Calculations on Ba3InS4Cl (I4/mcm) with optB88-vdW yield a mean atomic volume of 28 Å3/atom. Experiment gives it a volume of 27.93 Å³/atom (296 K, diffraction).
With BLYP, we obtain for the Ta-Mn compound TaMn2 (P6_3/mmc) a mean atomic volume of 14 Å3/atom. In the lab, TaMn2 (P63/mmc) shows a volume of 13.26 Å³/atom (diffraction).
With B3LYP, we obtain for half-Heusler TiNiSb a mean atomic volume of 18 Å3/atom. When it is measured, the volume is 16.92 Å³/atom (diffraction).
Calculations on chromium monosilicide (P2_13) with B3LYP yield a mean atomic volume of 13 Å3/atom. When it is measured, the volume is 12.33 Å³/atom (diffraction).
With HSE06 hybrid DFT, we obtain for thorium oxyselenide (P4/nmm) a mean atomic volume of 19 Å3/atom. In experiments on it, the volume is 19.10 Å³/atom (diffraction).
With r2SCAN meta-GGA, we obtain for Ir2S3 (Pbcn) a mean atomic volume of 16 Å3/atom.
Calculations on KEuGeS4 (P2_1) with PBE+D3 yield a mean atomic volume of 25 Å3/atom. Measurements on it find a volume of 25.33 Å³/atom (167 K, diffraction).
Calculations on the Sm-Pd-Al compound SmPd2Al3 (P6/mmm) with r2SCANh yield a mean atomic volume of 18 Å3/atom. When it is measured, the volume is 17.76 Å³/atom (diffraction).
Calculations on γ′-trinickel aluminide (Pm-3m) with GGA-PBE yield a mean atomic volume of 11 Å3/atom.
Calculations on the barium yttrium indium selenide Ba2YInSe5 (Cmc2_1) with GGA-PBEsol yield a mean atomic volume of 29 Å3/atom. Measurements on it find a volume of 29.37 Å³/atom (153 K, diffraction).
Calculations on CaAlSiN3 (Cc) with DFT-LDA yield a mean atomic volume of 11 Å3/atom.
With vdW-DF3-opt2, we obtain for CsBi4Te6 (C2/m) a mean atomic volume of 37 Å3/atom. In the lab, it shows a volume of 36.49 Å³/atom (293 K, diffraction).
With r2SCAN meta-GGA, we obtain for aluminum antimonide (F-43m) a mean atomic volume of 29 Å3/atom. In the lab, AlSb (F-43m) shows a volume of 28.86 Å³/atom (diffraction).
Calculations on antiferroelectric potassium cyanide with r2SCANh yield a mean atomic volume of 23 Å3/atom.
Calculations on Na3Sn2ClF6 (R-3c) with BEEF-vdW yield a mean atomic volume of 19 Å3/atom.
With BEEF-vdW, we obtain for Na3MoO4Cl (P4/nmm) a mean atomic volume of 17 Å3/atom. In experiments on Na3MoO4Cl (P4/nmm), the volume is 16.66 Å³/atom (296 K, diffraction).
With AM05, we obtain for alpha-BaZn2As2 (Pnma) a mean atomic volume of 23 Å3/atom. In the lab, it shows a volume of 23.19 Å³/atom (diffraction).
With vdW-DF-cx, we obtain for the La-Al compound LaAl (Cmcm) a mean atomic volume of 26 Å3/atom.
With RPBE, we obtain for RbSc(SeO3)2 (P6_3mc) a mean atomic volume of 19 Å3/atom. In experiments on it, the volume is 16.57 Å³/atom (298 K, diffraction).
Calculations on the cesium copper sulfide CsCuS6 (P-1) with LAK yield a mean atomic volume of 26 Å3/atom. In experiments on it, the volume is 25.24 Å³/atom (diffraction).
Calculations on antifluorite potassium telluride with GGA-PBE yield a mean atomic volume of 46 Å3/atom. In experiments on K2Te (Fm-3m), the volume is 45.15 Å³/atom (diffraction).
With OFR2, we obtain for half-Heusler LuPtBi (F-43m) a mean atomic volume of 24 Å3/atom.
Calculations on Co2FeGa (Fm-3m) with OFR2 yield a mean atomic volume of 11 Å3/atom. In experiments on it, the volume is 11.80 Å³/atom (diffraction).
With AM05, we obtain for the Ce-Ni compound Ce7Ni3 (P6_3mc) a mean atomic volume of 22 Å3/atom.